{"formula": "FeCoPt2Ni4", "sg": "C222", "xc": "HSE", "mean atomic volume [Å^3/atom]": 13}
{"formula": "Ag3ScLa2", "sg": "No. 123", "xc": "HSE", "elastic constant C33 [GPa]": 86.53, "elastic constant C44 [GPa]": 27.10, "νH": 0.346, "longitudinal sound velocity vl (polycrystalline) [km/s]": 3.424, "vt (polycrystal) [km/s]": 1.661, "Debye temperature from elastic constants [K]": 189.3}
{"formula": "CsNbCl6", "sg": "R-3m", "xc": "SCAN+rVV10", "calculated Eg [eV]": 2.3}
{"formula": "Ga4PAs2Sb", "sg": "I-4", "case": "-2% uniaxial strain along [110]", "xc": "GFN1-xTB (tight binding)", "mean atomic volume [Å^3/atom]": 25}
{"formula": "D019 titanium trialuminide", "xc": "BEEF-vdW", "electronic density of states near the Fermi level (within about 0.2 eV) [states/eV per atom]": 0.624, "relative energy vs. the I4/mmm polymorph [meV/atom]": 76.76}
{"formula": "Mg2Ga3AlO8", "sg": "R3m", "case": "-1.5% biaxial strain in the (0001) plane", "xc": "GGA-PBEsol", "remark": "without LO-TO splitting", "maximum zone-center phonon frequency (no LO-TO splitting) [cm-1]": 732}
{"formula": "BiYO4", "sg": "No. 13", "xc": "PET-OMat-S+D3(BJ) (machine-learned potential)", "mean atomic volume [Å^3/atom]": 13}
{"formula": "WMoTi4C4", "sg": "No. 6", "xc": "PET-MAD-S 1.6 (machine-learned potential)", "lowest optical phonon frequency at Γ (imaginary shown as negative) [cm-1]": 103.7}
{"formula": "InLu3Mg2", "sg": "No. 164", "xc": "r²SCAN+D3(BJ)-ATM", "ΔEf [eV per atom]": -0.3}
{"formula": "AlZnSbS", "sg": "No. 160", "xc": "HSE", "remark": "doubtful: it includes the strain energy of another functional's geometry", "ΔEf [eV per atom]": -0.5}
{"formula": "LiO8", "sg": "C2/m", "xc": "HSE06+D3(BJ)", "electronic density of states near the Fermi level (within about 0.2 eV) [states/eV per atom]": 0.195}
{"formula": "ZnTe", "sg": "F-43m", "case": "+0.5% uniaxial strain along [111]", "xc": "PET-OMat-S (machine-learned potential)", "average κL at room temperature [W/(m K)]": 13.38, "lattice thermal conductivity perpendicular to the c axis at room temperature [W/(m K)]": 13.32, "κph ∥ c at room temperature [W/(m K)]": 13.51, "orientation-averaged phonon thermal conductivity at room temperature for isotopically pure material [W/(m K)]": 13.78, "measured": "unstrained ZnTe (F-43m): thermal conductivity = 0.18 W/(cm K), or 18 W/(m K) (300 K, lattice part), thermal conductivity = 18 W/(m K) (300 K)"}
{"formula": "BeCdZnMgSe4", "sg": "No. 82", "xc": "GGA-PBEsol", "mean atomic volume [Å^3/atom]": 23}
{"formula": "γ-indium(II) selenide", "case": "[1-100], [0001] shear strain component = +4.5%", "xc": "rVV10", "remark": "without LO-TO splitting", "maximum zone-center phonon frequency (no LO-TO splitting) [cm-1]": 211, "measured": "unstrained InSe (γ (3R), R3m): highest zone-centre phonon = 225 cm⁻¹ (single crystal, A1 nonpolar mode, Raman scattering)"}
{"formula": "InAg2", "sg": "No. 227", "xc": "MS-PBEl", "electronic density of states near the Fermi level (within about 0.2 eV) [states/eV per atom]": 0.331}
{"formula": "GeSiC2", "sg": "No. 160", "case": "-1% uniaxial strain parallel to [0001]", "xc": "r²SCAN", "remark": "without LO-TO splitting", "maximum zone-center phonon frequency (no LO-TO splitting) [cm-1]": 918}